When a sheet of AlN (+1.6% uniaxial strain along a shortest lattice vector, other dimensions held) is calculated with PBE0@PBE, the computed bandgap is 4.74 eV.
In experiments on TiZn3 (Pm-3m), the volume is 15.20 Å³/atom (diffraction). We ran r²SCAN on L12 TiZn₃ [Pm3̄m] and found that its cell volume per atom is 14.6 Å³/atom.
When GeSi₆C₇ [R3m] (on the lattice of SnSi6C7) is calculated with GFN1-xTB (tight binding), the directionally averaged hole effective mass (harmonic mean) is 0.899 mₑ.
We ran PET-OMat-S (machine-learned potential) on Na₂H₂AsCl [Pm] and found that its ΔE_f is -0.63 eV per atom.